Calculated properties

| Crystal | Symmetry | System | Functional | Remark | Result | lab value |
|---|---|---|---|---|---|---|
| VSn3S6Se2 | P2/m | -1.6% biaxial strain in the (001) plane | LDA | - | density of states within about 0.4 eV of the Fermi energy 0.342 states/eV per atom; spin polarization near the Fermi level 40.60 %; largest on-site spin moment 0.825 Bohr magnetons | - |
| tausonite (SrTiO₃) | - | - | PBEsol | - | lattice parameter a 3.896 Å; crystal density 5.153 g/cc; mean nearest-neighbour (NN) spacing 2.109 Å; minimum first-shell distance around Ti 1.948 Å; longest Ti bond length in the first coordination shell 1.948 Å | a = 3.906 Å (single crystal, pure crystal), density 5.13 g/cm³ (isometric, single crystal) |
| YZrPt4 | F-43m | - | PET-OMat-S (machine-learned potential) | - | heat of formation -0.94 eV/atom | - |
| Sc₅In₃N₈ | Pmm2 | uniaxial strain ∥ [010]: +1.6% | r2SCAN | doubtful | orientationally averaged effective hole mass (harmonic average) 0.658 m_e | - |
| SiGe | R3̄m | ε = +1.5% along [0001], all other strain components zero | r2SCAN | - | conduction-band effective mass 0.21 m_e | - |
| LaScNiO₄ | I4mm | at 4 GPa | PBEsol | - | lattice parameter a 3.646 Å; unit cell dimension c 11.95 Å; crystal density 6.407 g/cc; mean nearest-neighbour (NN) spacing 1.968 Å; minimum first-shell distance around Sc 2.025 Å; longest Sc bond length in the first coordination shell 2.025 Å | - |
| WMo | R3 | uniaxial strain ∥ [11̄00]: +1% | PBE | - | calculated energy band gap 0.00 eV | - |
| SnGe₇Si₂ | R3m | under biaxial strain of +1.5% in the (0001) plane | PET-OMat-S (machine-learned potential) | - | strain-induced change in total energy 4.441 meV atom⁻¹; average in-plane stress (σxx + σyy)/2 (tensile > 0) 1.906 GPa | - |
| VMnAlC | P3̄m1 | ordered, space group P3m1, 0% unlike pairs | PBEsol | - | total magnetic moment per atom 0.56 μ_B/atom | - |
| β-Fe₂Ge | - | - | PBE | - | density of states within about 0.2 eV of the Fermi energy 0.950 states/eV per atom; spin polarization near the Fermi level -36.36 %; largest on-site spin moment 2.303 Bohr magnetons | - |
| wurtzite ZnS | - | initial structure: wurtzite | PBEsol | - | calculated energy band gap 2.16 eV | band gap 3.91 eV (2H, 2 K, gap at Gamma) |
| PbGe3 | Cm | on the lattice of SnGe3 | r2SCAN | - | density of states within about 0.4 eV of the Fermi energy 0.115 states/eV per atom | - |
| CdSn₅O₆ | Cm | uniaxial strain ∥ [100]: -1.5% | PBE+D3(BJ) | - | atomic volume 17.2 Å³/atom | - |
| GeTe | P6₃mc | - | LDA | - | atomic volume 32.1 Å³/atom | GeTe (Fm-3m): volume 27.27 Å³/atom (diffraction) |
| cubic CsPbCl₃ | Pm3̄m | - | PBE | - | atomic volume 37.8 Å³/atom | volume 35.22 Å³/atom (diffraction) |
| GaAlO₃ | Cm | - | MACE-MPA-0+D3(BJ) (machine-learned potential) | - | heat of formation -2.65 eV/atom | - |
| AlGaAs2 | Cm | - | PBEsol+D3 | - | atomic volume 22.8 Å³/atom | - |
| Ge₂SnSiO₈ | P1 | under biaxial strain of -2.25% in the (001) plane | MACE-MPA-0 (machine-learned potential) | - | atomic volume 17.4 Å³/atom | - |
| Sc₃BiO₆ | R3 | uniaxial strain ∥ [0001]: +1% | PBEsol | - | calculated energy band gap 3.07 eV | - |
| WO3 | P4/nmm | - | PET-OMAD-S (machine-learned potential) | - | θD from elastic constants 509.6 K | WO3 (phase not stated): Debye temperature 380 K (1 to 55 K, calorimetric, heat capacity) |
| MoNb7N8 | Pmmm | - | PBE | - | density of states within about 0.4 eV of the Fermi energy 0.522 states/eV per atom | - |
| Cd₄SSeTe₂ | P3m1 | - | WC | doubtful: the gap is so narrow that the bands may be crossed or inverted | calculated direct band gap 0.041 eV | - |
| NaBr | Fm3̄m | with the lattice vectors of AgBr | HSE03 | - | calculated energy band gap 5.46 eV | unstrained NaBr (Fm-3m): band gap 7.1 eV |
| Ta₂NbCN₂ | Pm | under biaxial strain of +1.5% in the (100) plane | LDA | - | density of states within about 0.2 eV of the Fermi energy 0.236 states/eV per atom | - |
| rock-salt GeSe | Fm-3m | - | PBEsol | - | incompressibility 67 GPa | GeSe (Pnma): bulk modulus 37.9 GPa |
| Li2MnFeO4 | P2 | - | PBE | - | largest on-site spin moment 3.523 Bohr magnetons | - |
| ReMoS₂Te₂ | P3m1 | under biaxial strain of +1.6% in the (0001) plane | PBE+D3(BJ) | - | atomic volume 20.3 Å³/atom | - |
| Ga2AlP3 | P3m1 | -2% uniaxial strain along [0001] | PET-OMAD-S (machine-learned potential) | - | atomic volume 20.0 Å³/atom | - |
| calcite-type NaNO₃ | - | at 6 GPa | PBE | - | lattice parameter a 5.024 Å; unit cell dimension c 15.36 Å; crystal density 2.523 g/cc; mean nearest-neighbour (NN) spacing 1.470 Å; minimum first-shell distance around N 1.262 Å; longest N bond length in the first coordination shell 1.262 Å | NaNO3 (R-3c) at ambient pressure: a = 5.066, c = 16.577 Å (100 K, synchrotron X-ray diffraction); NaNO3 (soda-niter, R-3c) at ambient pressure: density 2.25 g/cm³ |
| W2MoO9 | Cmmm | +1.5% biaxial strain in the (001) plane | PBE | doubtful | strain-induced change in total energy 8.642 meV atom⁻¹ | - |
| Ca₄AlGa₃Si₄H₄ | P3m1 | - | PBEsol | - | softest optical mode frequency at q = 0 (negative if unstable) 90.53 1/cm | - |
| tetragonal SrSnO₃ | I4/mcm | - | PBEsol | - | static εr 19.9 | SrSnO3 (Pnma): static permittivity 12 (ceramic) |